DFT results

formula; space group; case; method; remark; volume [Å³/atom]; experiment
CdSnSbBi; R3m; +0.75% biaxial strain in the (0001) plane; PBEsol; -; 35.9; -
antimony (Sb); #221; -; PET-MAD-S 1.6 (machine-learned potential); -; 29.3; volume = 31.55 Å³/atom (diffraction)
Ga2TeS; #187; (0001)-plane biaxial strain: +1.5%; PBE+D3(BJ); -; 26.1; -
Hf5SiN8; R-3m; -; PBEsol; -; 12.2; -
TiFeTe4; P2/m; -; PBEsol; not the ground state; 23.8; -
CdZnH2F2; Cmmm; at 5 GPa; optB88-vdW; -; 11.3; -
zinc telluride (ZnTe); -; -; MACE-MPA-0+D3(BJ) (machine-learned potential); -; 28.6; volume = 28.22 Å³/atom (diffraction)
CsGeI2Br; #47; ε_[100] = +1%, uniaxial; PET-MAD-S 1.6 (machine-learned potential); -; 39.5; -
AgCuHgI4; P222; +1% biaxial strain in the (001) plane; PET-MAD-S 1.6 (machine-learned potential); -; 36.1; -
CrPtS4; #10; (100)-plane biaxial strain: +2%; rVV10; -; 18.7; -
tantalum(V) oxide (Ta2O5); #139; -; MACE-MPA-0 (machine-learned potential); -; 19.0; Ta2O5 (Pmmm): volume = 12.73 Å³/atom (diffraction)
IrAgCdSn; #4; (100)-plane biaxial strain: +1.6%; PET-OMAD-S (machine-learned potential); -; 18.6; -
Al4AsSb3; I-42m; +2.4% biaxial strain in the (001) plane; PET-OMAD-S (machine-learned potential); -; 28.1; -
Hg5Se2Te3; C2; +3% biaxial strain in the (001) plane; PBE; -; 35.2; -
TiTaSiGe; #59; (100)-plane biaxial strain: +2.4%; r²SCAN; -; 16.1; -
yttrium hexaboride (YB6); #221; -; CHGNet 0.3.0 (machine-learned potential); -; 9.9; -
PtPdSi2; #31; (100)-plane biaxial strain: +2.4%; PBE; -; 15.5; -
In2PAs; #156; -; SevenNet-l3i5 (machine-learned potential); -; 28.0; -
ZrPt2NiSi4; #6; -; PET-OMat-S (machine-learned potential); -; 15.6; -
TaW3S8; Pmm2; -; PBE+D3(BJ); -; 17.7; -
Sn2CSi; P3m1; -; PET-OMAD-S (machine-learned potential); -; 19.3; -
K2OsCl5Br; #107; (001)-plane biaxial strain: +1.5%; SevenNet-l3i5 (machine-learned potential); -; 29.1; -
GeSiCSn; #25; -; MACE-MPA-0 (machine-learned potential); -; 18.1; -
VW3S7Se; #156; -; rev-vdW-DF2; -; 18.1; -